At the r2SCAN+rVV10 level, GaAlSe3 (Cc, monoclinic) (at 300 K) shows a κ_ph of 6.2 W/(m·K), a phonon thermal conductivity of the isotopically pure crystal of 6.3 W/(m·K), a polycrystalline lattice thermal conductivity (100 nm grain size) of 3.3 W/(m·K), a lattice thermal diffusivity of 4.0 mm²/s, a volumetric heat capacity at constant volume of 1.54 MJ/(m³ K) and an anharmonic phonon line width in % of frequency (heat-capacity-weighted average) of 0.89.
At the DFT (r2SCAN) level, AgCrTeF2 (P4/mmm, tetragonal) (at 300 K) (remark: metallic, and in good metals electrons carry most of the heat; the lattice part leaves out scattering by electrons, so may be too high) shows a κ_ph of 8.3 W/(m·K), a phonon thermal conductivity of the isotopically pure crystal of 8.4 W/(m·K), a polycrystalline lattice thermal conductivity (100 nm grain size) of 7.0 W/(m·K), a lattice thermal diffusivity of 4.0 mm²/s, a volumetric heat capacity at constant volume of 2.09 MJ/(m³ K) and an anharmonic phonon line width in % of frequency (heat-capacity-weighted average) of 2.7.
According to r2SCAN+rVV10, BaY2Te4 (Cmcm, orthorhombic) (at 600 K) has a lattice thermal conductivity along the a axis of 0.88 W/(m·K), a lattice thermal conductivity κ_l in the b direction of 0.58 W/(m·K) and a lattice thermal conductivity along the c axis of 0.50 W/(m·K).
At the r2SCAN+U level, InCrTeO6 (P-31c) (at 600 K) shows a κ_ph of 8.0 W/(m·K), a phonon thermal conductivity of the isotopically pure crystal of 8.1 W/(m·K), a polycrystalline lattice thermal conductivity (100 nm grain size) of 5.4 W/(m·K), a lattice thermal diffusivity of 2.4 mm²/s, a volumetric heat capacity at constant volume of 3.30 MJ/(m³ K) and an anharmonic phonon line width in % of frequency (heat-capacity-weighted average) of 1.7.
According to DFT (r2SCAN), MgZrN2 (R-3m) (at 600 K) has a κ_ph of 7.3 W/(m·K), a phonon thermal conductivity of the isotopically pure crystal of 7.4 W/(m·K), a polycrystalline lattice thermal conductivity (100 nm grain size) of 5.7 W/(m·K), a lattice thermal diffusivity of 2.2 mm²/s, a volumetric heat capacity at constant volume of 3.36 MJ/(m³ K) and an anharmonic phonon line width in % of frequency (heat-capacity-weighted average) of 4.6.
At the r2SCAN+U level, ZnMnAsO6 (P-31c) (at 300 K) (remark: metallic, and in good metals electrons carry most of the heat; the lattice part leaves out scattering by electrons, so may be too high) shows a κ_ph of 5.5 W/(m·K), a phonon thermal conductivity of the isotopically pure crystal of 5.5 W/(m·K), a polycrystalline lattice thermal conductivity (100 nm grain size) of 4.2 W/(m·K), a lattice thermal diffusivity of 1.8 mm²/s, a volumetric heat capacity at constant volume of 3.07 MJ/(m³ K) and an anharmonic phonon line width in % of frequency (heat-capacity-weighted average) of 2.2.
At the r2SCAN+rVV10 level, Al2GeTe (I-42d, tetragonal) (at 300 K) shows a lattice thermal conductivity along the a axis of 24 W/(m·K), a lattice thermal conductivity κ_l in the b direction of 24 W/(m·K) and a lattice thermal conductivity along the c axis of 22 W/(m·K).
According to r2SCAN+rVV10, MgCd3Se4 (P-43m) (at 300 K) has a κ_ph of 4.7 W/(m·K), a phonon thermal conductivity of the isotopically pure crystal of 4.8 W/(m·K), a polycrystalline lattice thermal conductivity (100 nm grain size) of 2.4 W/(m·K), a lattice thermal diffusivity of 3.3 mm²/s, a volumetric heat capacity at constant volume of 1.42 MJ/(m³ K) and an anharmonic phonon line width in % of frequency (heat-capacity-weighted average) of 1.9.
At the DFT (r2SCAN) level, EuZrS3 (Pnma, orthorhombic) (at 600 K) shows a lattice thermal conductivity along the a axis of 1.2 W/(m·K), a lattice thermal conductivity κ_l in the b direction of 1.1 W/(m·K) and a lattice thermal conductivity along the c axis of 1.1 W/(m·K).
At the r2SCAN+U level, MoF3 (molybdenum trifluoride) (R-3c, rhombohedral) (at 600 K) shows a κ_ph of 4.4 W/(m·K), a phonon thermal conductivity of the isotopically pure crystal of 4.4 W/(m·K), a polycrystalline lattice thermal conductivity (100 nm grain size) of 3.8 W/(m·K), a lattice thermal diffusivity of 1.6 mm²/s, a volumetric heat capacity at constant volume of 2.78 MJ/(m³ K) and an anharmonic phonon line width in % of frequency (heat-capacity-weighted average) of 5.6.
According to DFT (r2SCAN), MgHgS2 (Pna21) (at 300 K) has a lattice thermal conductivity along the a axis of 0.92 W/(m·K), a lattice thermal conductivity κ_l in the b direction of 1.0 W/(m·K) and a lattice thermal conductivity along the c axis of 0.98 W/(m·K).
According to DFT (r2SCAN), GeRuS (Pmn21, orthorhombic) (at 600 K) has a lattice thermal conductivity along the a axis of 6.5 W/(m·K), a lattice thermal conductivity κ_l in the b direction of 7.8 W/(m·K) and a lattice thermal conductivity along the c axis of 8.8 W/(m·K).
At the DFT (r2SCAN) level, LaBi2O4I (P4/mmm, tetragonal) (at 300 K) shows a lattice thermal conductivity along the a axis of 6.7 W/(m·K), a lattice thermal conductivity κ_l in the b direction of 6.7 W/(m·K) and a lattice thermal conductivity along the c axis of 1.2 W/(m·K).
At the r2SCAN+rVV10 level, Ga2S3 (gallium sesquisulfide) (Cmc21, orthorhombic) (at 300 K) shows a κ_ph of 3.0 W/(m·K), a phonon thermal conductivity of the isotopically pure crystal of 3.0 W/(m·K), a polycrystalline lattice thermal conductivity (100 nm grain size) of 2.0 W/(m·K), a lattice thermal diffusivity of 1.6 mm²/s, a volumetric heat capacity at constant volume of 1.85 MJ/(m³ K) and an anharmonic phonon line width in % of frequency (heat-capacity-weighted average) of 3.4.
According to r2SCAN+U+rVV10, MoO(PO4) (P4/n) (at 600 K) has a lattice thermal conductivity along the a axis of 6.4 W/(m·K), a lattice thermal conductivity κ_l in the b direction of 6.4 W/(m·K) and a lattice thermal conductivity along the c axis of 3.0 W/(m·K).
According to r2SCAN+rVV10, RbCuMnTe2 (I-4m2, tetragonal) (at 300 K) has a κ_ph of 1.1 W/(m·K), a phonon thermal conductivity of the isotopically pure crystal of 1.2 W/(m·K), a polycrystalline lattice thermal conductivity (100 nm grain size) of 0.89 W/(m·K), a lattice thermal diffusivity of 0.80 mm²/s, a volumetric heat capacity at constant volume of 1.44 MJ/(m³ K) and an anharmonic phonon line width in % of frequency (heat-capacity-weighted average) of 4.4.
According to r2SCAN+rVV10, TlErP2Se6 (P21, monoclinic) (at 600 K) has a lattice thermal conductivity along the a axis of 0.48 W/(m·K), a lattice thermal conductivity κ_l in the b direction of 0.47 W/(m·K) and a lattice thermal conductivity along the c axis of 0.29 W/(m·K).
In experiments on BP (F-43m), the thermal conductivity is 350 W/(m K) (300 K). At the DFT (r2SCAN) level, wurtzite boron phosphide (at 300 K) shows a κ_ph of 400 W/(m·K), a phonon thermal conductivity of the isotopically pure crystal of 440 W/(m·K), a polycrystalline lattice thermal conductivity (100 nm grain size) of 93 W/(m·K), a lattice thermal diffusivity of 190 mm²/s, a volumetric heat capacity at constant volume of 2.07 MJ/(m³ K) and an anharmonic phonon line width in % of frequency (heat-capacity-weighted average) of 0.15.
According to DFT (r2SCAN), InAl7N8 (Cm, monoclinic) (at 600 K) has a κ_ph of 36 W/(m·K), a phonon thermal conductivity of the isotopically pure crystal of 36 W/(m·K), a polycrystalline lattice thermal conductivity (100 nm grain size) of 18 W/(m·K), a lattice thermal diffusivity of 11 mm²/s, a volumetric heat capacity at constant volume of 3.30 MJ/(m³ K) and an anharmonic phonon line width in % of frequency (heat-capacity-weighted average) of 0.64.
According to DFT (r2SCAN), Y2MnScS6 (P21/c) (at 300 K) has a lattice thermal conductivity along the a axis of 1.9 W/(m·K), a lattice thermal conductivity κ_l in the b direction of 2.0 W/(m·K) and a lattice thermal conductivity along the c axis of 2.0 W/(m·K).
According to DFT (r2SCAN), ZrOS (zirconium oxysulfide) (P213, cubic) (at 600 K) has a κ_ph of 4.4 W/(m·K), a phonon thermal conductivity of the isotopically pure crystal of 4.5 W/(m·K), a polycrystalline lattice thermal conductivity (100 nm grain size) of 3.5 W/(m·K), a lattice thermal diffusivity of 1.8 mm²/s, a volumetric heat capacity at constant volume of 2.52 MJ/(m³ K) and an anharmonic phonon line width in % of frequency (heat-capacity-weighted average) of 1.8.
At the r2SCAN+rVV10 level, BiCuO2 (P21/m, monoclinic) (at 300 K) shows a lattice thermal conductivity along the a axis of 5.9 W/(m·K), a lattice thermal conductivity κ_l in the b direction of 6.8 W/(m·K) and a lattice thermal conductivity along the c axis of 4.1 W/(m·K).
At the DFT (r2SCAN) level, Ba2IrO5 (Pnma, orthorhombic) (at 600 K) shows a κ_ph of 0.99 W/(m·K), a phonon thermal conductivity of the isotopically pure crystal of 0.99 W/(m·K), a polycrystalline lattice thermal conductivity (100 nm grain size) of 0.92 W/(m·K), a lattice thermal diffusivity of 0.38 mm²/s, a volumetric heat capacity at constant volume of 2.59 MJ/(m³ K) and an anharmonic phonon line width in % of frequency (heat-capacity-weighted average) of 7.0.
At the DFT (r2SCAN) level, Zn2InGaO5 (P63/mmc, hexagonal) (at 600 K) shows a κ_ph of 10 W/(m·K), a phonon thermal conductivity of the isotopically pure crystal of 10 W/(m·K), a polycrystalline lattice thermal conductivity (100 nm grain size) of 6.4 W/(m·K), a lattice thermal diffusivity of 3.1 mm²/s, a volumetric heat capacity at constant volume of 3.30 MJ/(m³ K) and an anharmonic phonon line width in % of frequency (heat-capacity-weighted average) of 3.0.
According to DFT (r2SCAN), Ta2Co2AlSb (I-42d, tetragonal) (at 300 K) has a lattice thermal conductivity along the a axis of 18 W/(m·K), a lattice thermal conductivity κ_l in the b direction of 18 W/(m·K) and a lattice thermal conductivity along the c axis of 16 W/(m·K).
According to DFT (r2SCAN), Mg6Sn2Ge (Immm, orthorhombic) (at 300 K) has a lattice thermal conductivity along the a axis of 5.6 W/(m·K), a lattice thermal conductivity κ_l in the b direction of 5.3 W/(m·K) and a lattice thermal conductivity along the c axis of 5.0 W/(m·K).
According to DFT (r2SCAN), AgGeSiP3 (Cm, monoclinic) (at 600 K) has a κ_ph of 4.8 W/(m·K), a phonon thermal conductivity of the isotopically pure crystal of 4.8 W/(m·K), a polycrystalline lattice thermal conductivity (100 nm grain size) of 2.6 W/(m·K), a lattice thermal diffusivity of 2.4 mm²/s, a volumetric heat capacity at constant volume of 1.98 MJ/(m³ K) and an anharmonic phonon line width in % of frequency (heat-capacity-weighted average) of 2.5.
According to r2SCAN+rVV10, K4Ru2OCl10 (potassium μ-oxo-bis(pentachlororuthenate(IV))) (I4/mmm, tetragonal) (at 300 K) has a lattice thermal conductivity along the a axis of 0.55 W/(m·K), a lattice thermal conductivity κ_l in the b direction of 0.55 W/(m·K) and a lattice thermal conductivity along the c axis of 0.55 W/(m·K).
At the DFT (r2SCAN) level, ZnMnCr4S8 (F-43m) (at 600 K) shows a κ_ph of 7.9 W/(m·K), a phonon thermal conductivity of the isotopically pure crystal of 8.0 W/(m·K), a polycrystalline lattice thermal conductivity (100 nm grain size) of 4.6 W/(m·K), a lattice thermal diffusivity of 3.6 mm²/s, a volumetric heat capacity at constant volume of 2.21 MJ/(m³ K) and an anharmonic phonon line width in % of frequency (heat-capacity-weighted average) of 1.4.
At the DFT (r2SCAN) level, Ba2Cu2HfS5 (C2/m, monoclinic) (at 300 K) shows a lattice thermal conductivity along the a axis of 1.5 W/(m·K), a lattice thermal conductivity κ_l in the b direction of 3.1 W/(m·K) and a lattice thermal conductivity along the c axis of 1.3 W/(m·K).
At the r2SCAN+rVV10 level, Ca3BiTe (Cmce) (at 600 K) shows a κ_ph of 0.66 W/(m·K), a phonon thermal conductivity of the isotopically pure crystal of 0.66 W/(m·K), a polycrystalline lattice thermal conductivity (100 nm grain size) of 0.56 W/(m·K), a lattice thermal diffusivity of 0.52 mm²/s, a volumetric heat capacity at constant volume of 1.26 MJ/(m³ K) and an anharmonic phonon line width in % of frequency (heat-capacity-weighted average) of 5.7.
At the r2SCAN+U level, FeAlF6 (R-3) (at 300 K) shows a κ_ph of 8.9 W/(m·K), a phonon thermal conductivity of the isotopically pure crystal of 8.9 W/(m·K), a polycrystalline lattice thermal conductivity (100 nm grain size) of 6.9 W/(m·K), a lattice thermal diffusivity of 3.2 mm²/s, a volumetric heat capacity at constant volume of 2.80 MJ/(m³ K) and an anharmonic phonon line width in % of frequency (heat-capacity-weighted average) of 1.8.